r²SCAN predicts that the (010) surface of W2C (Pnnm) (ending in W over C) has a surface energy σ of 3.4 J m-2. r2SCAN with HSE06 band edges predicts that O on As's site in ZnGa4As4S (R3m) (site 3a at 0 0 0.95, in the growth that favours it most) has a formation energy E_f of the defect with charge +1 for a Fermi level at the top of the valence band of 1.30 eV, a formation energy E_f of the defect with charge 0 for a Fermi level at the top of the valence band of 2.40 eV and a formation energy E_f of the defect with charge -1 for a Fermi level at the top of the valence band of 3.60 eV. HSE06 predicts that the (111) surface of Cu2O (Pn-3m) (ending in O over 4 Cu, from the bulk band edges) has an E_vac − E_VBM of 5.5 eV. As measured, the (111) surface of Cu2O (Pn-3m) has an ionisation energy of 5.62 eV (cuprite, simple cubic, (111) face, 300 K, photoemission with 6 eV laser light). PBE0 predicts that a missing Hf atom next to F replacing O (VHf–FO) in monoclinic ordered Hf₀.₅Zr₀.₅O₂ (Pc) (alloy in an ordered configuration) (remark: F_O–v_Hf(+1) can rearrange into a lower defect; the host may rearrange around F_O–v_Hf(+1); the host may rearrange around F_O–v_Hf(0); F_O–v_Hf can rearrange into a lower defect) has a (+1/0) CTL above the VBM of 1.53 eV. r2SCAN with HSE06 band edges predicts that vanadium replacing Sc in rhombohedral B₂InO₆Sc (R3̄) (under the most favorable growth conditions for the defect) (remark: further charges may be stable) has a formation energy E_f of the defect with charge +2 for a Fermi level at the top of the valence band of -3.20 eV, a formation energy E_f of the defect with charge +1 for a Fermi level at the top of the valence band of -2.02 eV, a formation energy E_f of the defect with charge 0 for a Fermi level at the top of the valence band of 0.16 eV and a formation energy E_f of the defect with charge -1 for a Fermi level at the top of the valence band of 4.57 eV. r2SCAN+U gives a (0 0 1) slab of monoclinic F₄MnNa (P2₁/c) (outermost layer F, subsurface F and NaMn) a half the trace of the surface stress tensor (tensile positive) of 0.3 N/m. r2SCAN with HSE06 band edges gives Al replacing Hf (AlHf) in orthorhombic Hf₂N₂S (Immm) (remark: further charges may be stable) a (+3/-1) CTL above the VBM of 0.24 eV and a (+3/-1) CTL below the CBM of 2.96 eV. r²SCAN gives Rb6Si10O23 (Amm2) a Si–O nearest-neighbor distance of 1.57 Å and a Rb–O nearest-neighbor distance of 2.97 Å. HSE06 gives the (110) surface of SeO2 (P42/mbc) (ending in half a plane of O over Se, from the bulk band edges) an E_vac − E_VBM of 8.4 eV. r²SCAN predicts that the (001) surface of La3BiO7 (Cmcm) (ending in La2O3 over 2 O, from the bulk band edges) has an EA of 2.4 eV. r²SCAN predicts that a (1 0 3) slab of tetragonal CoGe₂LaMn (I4̄m2) (outermost layer a half layer of Mn, subsurface Co) has an electron work function of 3.5 eV. r2SCAN+rVV10 predicts that triclinic Br₈H₂PuRb (P1̄) has a Pu spin moment magnitude (with SOC) of 3.23 μ_B.